Calculated properties

BeCdSnO4 (I-4) by PBEsol+D3(BJ) => hole effective mass mh* harmonically averaged over directions 2.406 m0
α-quartz SiO2 (P3_221, trigonal) by BKS (force field) => cell volume per atom 12.7 Å³/atom; vs expt.: volume 12.56 Å³/atom (298 K, diffraction)
AlInAs2 (P3m1, trigonal) by PBEsol => conduction-band effective mass 0.05 m0
NbCu3 (Pm-3m), on the lattice of NbRu3 by PBEsol+SOC (remark: doubtful) => density of states within about 0.2 eV of the Fermi energy 1.524 states/eV per atom, max. atomic spin moment ms 0.736 Bohr magnetons
Ga2SeS (P2/m, monoclinic) by PBEsol => hole effective mass mh* harmonically averaged over directions 0.553 m0
WAg2Br6 (R-3, rhombohedral) by r2SCAN+rVV10 (remark: doubtful: a missing or small moment may come from starting with too little spin, or none) => formation enthalpy -0.60 eV atom⁻¹
CsBrF6 (R-3m, rhombohedral) by PBEsol (remark: doubtful) => conduction-band effective mass 2.04 m0
CoGe (P63/mmc), started as wurtzite by r2SCAN+rVV10 => formation enthalpy 0.43 eV atom⁻¹
Al2In3N2P3 (R3m, rhombohedral), -1% biaxial strain in the (0001) plane by PET-MAD-S 1.6 (machine-learned potential) => cell volume per atom 18.9 Å³/atom
TiBi2CaO6 (R3, rhombohedral), at 8 GPa by LAK => computed electronic band gap 3.47 eV
Ga2Sc3N5 (I-4m2, tetragonal) by r2SCAN => computed minimum direct band gap 2.467 eV
TaHfGe (I4/mmm, tetragonal) by PBEsol => density of states within about 0.2 eV of the Fermi energy 0.454 states/eV per atom, Hill-averaged shear modulus GH 69.07 GPa, Hill Young's modulus EH 182.3 GPa, C11 213.1 GPa, C12 182.6 GPa, C13 98.11 GPa
1T-NbSe2, -2.4% uniaxial strain along [11-20] by HSE06+D3(BJ) => cell volume per atom 19.6 Å³/atom; vs expt.: unstrained NbSe2 (P-6m2): volume 22.24 Å³/atom (diffraction)
TaAl2C2 (Immm, orthorhombic), at 3 GPa by HISS => density of states within about 0.2 eV of the Fermi energy 0.214 states/eV per atom
triclinic CaGe2O5, at 12 GPa by rigid-ion Morse (force field) => cell volume per atom 10.8 Å³/atom; vs expt.: CaGe2O5 (P-1) at ambient pressure: volume 11.35 Å³/atom (diffraction)
La2YbO4I (P4/mmm, tetragonal) by r2SCAN (remark: doubtful: two programs disagree under PBEsol) => density of states within about 0.2 eV of the Fermi energy 0.629 states/eV per atom